DFT results

| formula | space group | case | experiment | method | remark | result |
|---|---|---|---|---|---|---|
| IrCoSi₄ (iridium cobalt silicide) | R3̄m | at 16 GPa | - | DFT (PBE) | - | atomic volume 13.3 Å³ per atom |
| L12 PtAu₃ | - | - | - | PBE+SOC | doubtful | mean density of states in a window of roughly ±0.2 eV centred on EF 0.448 states/eV per atom |
| RbGaO₂ (rubidium gallium oxide) | Fd3̄m | (001) in-plane biaxial strain of -2% | - | DFT-LDA | - | atomic volume 17.7 Å³ per atom |
| Sc₃C₂F | P3̄m1 | - | - | WC | - | electron effective mass 0.29 mₑ |
| TiSnAs₂Se₂ | Imm2 | - | - | optB88-vdW | doubtful: it includes the strain energy of another functional's geometry | formation energy -0.40 eV/atom |
| Ni-Fe compound Ni₃Fe | Fm3̄m | - | Ni3Fe (Pm-3m): saturation moment per atom = 1.183 μB (magnetic induction) | r2SCAN meta-GGA | - | net spin moment 1.20 Bohr magnetons per atom |
| Mg₂ZrO₄ (magnesium zirconium oxide) | Imma | - | - | DFT (PBEsol) | - | atomic volume 11.8 Å³ per atom |
| TiSi₃O₈ | P3m1 | (101̄0) in-plane biaxial strain of +4.5%, no out-of-plane cell relaxation | - | DFT-LDA | doubtful | electron effective mass 5.09 mₑ |
| Cd6Se5Te | R3 | +3% uniaxial strain along [0001] | - | bond-order (force field) | - | atomic volume 28.8 Å³ per atom |
| c-BN | - | (111) in-plane biaxial strain of -1.5% | unstrained BN (F-43m): volume = 5.91 Å³/atom (diffraction) | CHGNet 0.3.0 (machine-learned potential) | - | atomic volume 5.8 Å³ per atom |
| ThRu2 | Fd-3m | - | formation enthalpy = -86.69 kJ/mol (high-temperature direct synthesis calorimetry) | r2SCAN+rVV10 | - | formation energy -0.30 eV/atom |
| Si | - | isolated sheet | - | MACE-MPA-0 (machine-learned potential) | - | average in-plane Young's modulus of the sheet 23.69 N/m |